Simulation summary

We ran WC on 4H-Ag (P6₃/mmc, No. 194) and found that its density of states N(E) averaged over approximately E_F ± 0.2 eV is 0.274 states/eV per atom and its mean Fermi speed is 13.50 10⁵ m/s.
We ran BLYP on bcc Fe (Im-3m) and found that its density of states N(E) averaged over approximately E_F ± 0.2 eV is 1.078 states/eV per atom, its mean Fermi speed is 3.537 10⁵ m/s, its spin polarization around the Fermi energy is 8.32 % and its maximum local spin moment is 2.375 μ_B. Experiment gives Fe (Im-3m) an ordered moment of 2.2 μB (for Fe, neutron scattering).
We ran PBE on Mn₃Ge (P6₃/mmc, No. 194) (remark: doubtful) and found that its density of states N(E) averaged over approximately E_F ± 0.2 eV is 0.907 states/eV per atom and its spin polarization around the Fermi energy is 20.11 %.
We ran PBEsol on TiW₃Al₂C₂ (P3m1, No. 156) and found that its density of states N(E) averaged over approximately E_F ± 0.2 eV is 0.406 states/eV per atom, its shear modulus (VRH average) is 122.3 GPa, its E_Hill is 304.8 GPa, its stiffness matrix element C11 is 332.9 GPa, its stiffness matrix element C12 is 82.08 GPa and its stiffness matrix element C13 is 159.8 GPa.
When the MnNiTe₂ (10-10) surface (P-3m1, No. 164) (film thickness 10.4 Å) is calculated with PBEsol, the density of states N(E) averaged over approximately E_F ± 0.2 eV is 0.574 states/eV per atom, the spin polarization around the Fermi energy is 12.52 % and the maximum local spin moment is 3.503 μ_B.
When the rhombohedral Bi (11-20) surface (R-3m, No. 166) (film thickness 11.3 Å) is calculated with PBE (remark: doubtful), the density of states N(E) averaged over approximately E_F ± 0.2 eV is 0.108 states/eV per atom.
We ran PBEsol on TiAl (P4/nmm, No. 129) and found that its density of states N(E) averaged over approximately E_F ± 0.2 eV is 0.920 states/eV per atom and its mean Fermi speed is 2.673 10⁵ m/s.
When the (001) surface of Ta3Ge4Si2 (C222) (6.7 Å film) is calculated with r2SCAN, the density of states N(E) averaged over approximately E_F ± 0.2 eV is 0.927 states/eV per atom.
When InBP₂ (R3m, No. 160) is calculated with PBE+D3(BJ), the density of states N(E) averaged over approximately E_F ± 0.2 eV is 0.078 states/eV per atom.
When the La₂Cu₂Cd (100) surface (Cmmm, No. 65) (film thickness 6.5 Å) is calculated with PBE, the density of states N(E) averaged over approximately E_F ± 0.2 eV is 1.149 states/eV per atom.
When the TiPdSi₂ (100) surface (Pmn2₁, No. 31) (film thickness 3.9 Å) is calculated with PBE, the density of states N(E) averaged over approximately E_F ± 0.2 eV is 0.682 states/eV per atom.
When the W (110) surface (Im-3m, No. 229) (film thickness 4.5 Å) is calculated with r2SCAN, the density of states N(E) averaged over approximately E_F ± 0.2 eV is 0.887 states/eV per atom.
When the Cu (001) surface (Fm-3m, No. 225) (film thickness 14.5 Å) is calculated with PBE, the density of states N(E) averaged over approximately E_F ± 0.2 eV is 0.322 states/eV per atom.
When the (110) surface of PtNiSi (F-43m) (3.9 Å film) is calculated with PBE, the density of states N(E) averaged over approximately E_F ± 0.2 eV is 0.574 states/eV per atom.
We ran revPBE on the (0001) surface of Fe2Ni (P-3m1) (12.1 Å film) and found that its density of states N(E) averaged over approximately E_F ± 0.2 eV is 1.149 states/eV per atom, its spin polarization around the Fermi energy is -72.57 % and its maximum local spin moment is 3.006 μ_B.
We ran r2SCAN on the MoPt2-type VPt₂ (001) surface (Immm, No. 71) (film thickness 8.4 Å) and found that its density of states N(E) averaged over approximately E_F ± 0.2 eV is 1.246 states/eV per atom.